Simulation summary

According to DFT-PBEsol, trigonal Al2AsSb [P3m1] has a density of 3.999 g/cm³, an a-axis length of 4.177 Å, a lattice constant c of 6.889 Å and a mean distance between the aluminum site and the 4 closest atoms of 2.569 Å.
At the optB88-vdW level, L10 NiFe [P4/mmm] (remark: doubtful: it includes the strain energy of another functional's geometry) shows a formation energy per atom of 0.0 eV/atom.
According to DFT-PBE, L12 Zn3Nb has a K_0 of 123 GPa.
According to DFT (r2SCAN), tetragonal TaNbSi2 [P4/mmm] has a density of 8.103 g/cm³, a mean nearest-neighbour distance of 2.566 Å, an a-axis length of 3.628 Å, a lattice constant c of 5.137 Å and a mean distance between the niobium site and the 6 closest atoms of 2.567 Å.
When BiTeBr (P3m1) is measured, the density is 6.65 g/cm³. At the r²SCAN+D3(BJ) level, hexagonal BiTeBr [P63mc] shows a density of 6.539 g/cm³, a mean nearest-neighbour distance of 3.048 Å, an a-axis length of 4.288 Å, a lattice constant c of 13.29 Å and a mean distance between the bromine site and the 3 closest atoms of 3.102 Å.
According to DFT (r2SCAN), BiNbTe2 [P-3m1] has an electronic DOS in a window of about ±0.2 eV centered on the Fermi energy of 0.904 states/eV per atom and a mean Fermi velocity ⟨v_F⟩ of 3.397 10⁵ m/s.
At the HSE06@PBE level, Al2ZnO4 spinel [Fd-3m] (under biaxial strain of +2.4% in the (001) plane) shows a calculated band gap E_g of 5.8 eV.
At the hybrid DFT (HSE06) level, trigonal Ge3Si [P3m1] shows a calculated direct band gap of 0.865 eV.
According to HSE06@PBE, Ga3PAsSb [Imm2] (-0.5% biaxial strain in the (001) plane) has a calculated band gap E_g of 1.0 eV.
As measured, CuLa2S4 (P21/c) has a volume of 21.90 Å³/atom (diffraction). According to PBE+D3(BJ), tetragonal CuLa2S4 [I4/mmm] has a volume per atom of 21 A^3/atom.
At the DFT-PBEsol level, CdNiTe2 [Cm] shows an electronic DOS in a window of about ±0.4 eV centered on the Fermi energy of 0.814 states/eV per atom.
According to PET-OMAD-S (machine-learned potential), monoclinic Sn2STe [Pm] (+1.5% (010) biaxial strain, out-of-plane dimension fixed) has an average in-plane normal stress (+ tensile, − compressive) of 0.911 GPa.